How well do first-principles methods describe PuPt2 (Fd-3m)?

Lattice constant a: calculated: DFT (PBEsol) 7.6 Å | measured: 7.631 Å (MgCu2 type); 7.652 Å (cubic Laves phase (MgCu2 type)); 7.633 Å (diffraction)
Band gap: calculated: r2SCAN meta-GGA 0.00 eV; v2-sregTM 0.00 eV; SOGGA 0.00 eV; rev-vdW-DF2 0.00 eV; DFT-LDA 0.00 eV; HSE06 hybrid DFT 0.00 eV; optB88-vdW+SOC 0.00 eV; rMS-RPBEl 0.00 eV; PBEsol+SOC 0.00 eV; DFT (PBEsol) 0.00 eV; optB86b-vdW+SOC 0.00 eV; LDA (VWN) 0.00 eV; optB86b-vdW 0.00 eV; DFT (PBE) 0.00 eV | measured: 0 eV (MgCu2 type, metallic, no gap)
Volume: calculated: DFT (PBE) 19.19 Å³/atom; rMS-RPBEl 18.28 Å³/atom; HISS 18.74 Å³/atom; MACE-MPA-0 (machine-learned potential) 19.31 Å³/atom; HSE06 hybrid DFT 18.85 Å³/atom; r2SCAN meta-GGA 19.04 Å³/atom; HSE12 18.81 Å³/atom; SOGGA 17.95 Å³/atom; SevenNet-0 (machine-learned potential) 18.73 Å³/atom; DFT (PBEsol) 18.29 Å³/atom; PET-OMat-S (machine-learned potential) 19.07 Å³/atom; DFT-LDA 17.87 Å³/atom | measured: 18.53 Å³/atom (diffraction)
Formation energy: calculated: r2SCAN meta-GGA -1.027 eV/atom; DFT-LDA -0.875 eV/atom; DFT (PBE) -0.842 eV/atom; MACE-MPA-0 (machine-learned potential) -0.929 eV/atom; rMS-RPBEl -0.968 eV/atom; DFT (PBEsol) -0.929 eV/atom; PET-OMat-S (machine-learned potential) -0.904 eV/atom | measured: -190 kJ/mol, or -0.656 eV/atom (formation enthalpy, 298 K, Knudsen effusion mass spectrometry)